[PET-MAD-S 1.6 (machine-learned potential)] hcp Mg (P63/mmc): volume = 22.8 Å³ per atom [expt.: volume 23.24 Å³/atom (diffraction)]
[PET-OMat-S (machine-learned potential)] CoNi3Si8 (Pm-3m): volume = 13.1 Å³ per atom
[PET-MAD-S 1.6 (machine-learned potential)] CdHgSTe (P3m1): volume = 30.5 Å³ per atom
[DFT (PBE)] hafnium titanate (I-4m2): volume = 12.9 Å³ per atom